crystal  space group  case  method  remark  result  observed
Co₂Al₂PbSi  #74  on the lattice of Co2Al2SiGe  PBEsol  -  lowest zone-centre optic mode frequency (negative when imaginary) 78.99 1/cm  -
CsInRuH₆  #149  -  r2SCAN  doubtful  directional harmonic mean hole mass ⟨1/mh*⟩⁻¹ 3.482 m_0  -
Al₂S₂Te  #109  -  HSE06  -  mean atomic volume 25.8 Å3/atom  -
WC-type MoN  #187  -  PBEsol  -  mean atomic volume 9.9 Å3/atom  MoN (P63mc): volume = 10.01 Å³/atom (diffraction)
InGa₅P₅Sb  #156  +2.4% biaxial strain in the (0001) plane  r2SCAN  without LO-TO splitting  highest Γ-point phonon frequency 368 1/cm  -
YRuCu  Imma  +1% biaxial strain in the (001) plane  PET-OMat-S (machine-learned potential)  -  strain-induced change in total energy 1.667 meV per atom; average in-plane stress (σxx + σyy)/2 (tensile > 0) 1.521 GPa  -
Cu₃PSe₄  #215  -  r2SCAN  -  density of states within about 0.2 eV of the Fermi energy 0.304 states/eV per atom; G_Hill 26.24 GPa; VRH Young's modulus 70.09 GPa; C11 91.91 GPa; C12 60.55 GPa; C44 37.06 GPa  -
B2PSb  R3m  +1% uniaxial strain along [11-20]  PBEsol  doubtful: differences from other cells or methods may come from unequal k-meshes, smearings or other settings; without LO-TO splitting  highest Γ-point phonon frequency 773 1/cm  -